Computed values

SnGeCSi5 (space group P222)
functional: PET-MAD-S 1.6 (machine-learned potential)
mean atomic volume: 18.9 Å³/atom

Sr2GeS3 (space group C2/c)
functional: DFT (PBEsol)
mean atomic volume: 24.8 Å³/atom

Nb2MnFeIr2Al2 (space group P-4m2), -0.75% biaxial strain in the (001) plane
functional: MACE-MPA-0 (machine-learned potential)
mean atomic volume: 14.3 Å³/atom

Hf3IrPdIn3 (space group P-6)
functional: r2SCAN meta-GGA
mean atomic volume: 19.9 Å³/atom

C2N2O6S2 (space group C2/c)
functional: r2SCAN+D3(BJ)
mean atomic volume: 12.8 Å³/atom

C5H8F4N2O (space group C2/c), at 1.5 GPa
functional: rVV10
mean atomic volume: 8.1 Å³/atom
experiment: C5H8F4N2O (C2/c) at ambient pressure: volume 9.04 Å³/atom (93 K, diffraction)

CuTiNS (space group R-3m), at 16 GPa
functional: DFT (PBEsol)
mean atomic volume: 11.4 Å³/atom

C2I4O2Pt2 (space group C2/c), at 2 GPa
functional: optB88-vdW
mean atomic volume: 25.7 Å³/atom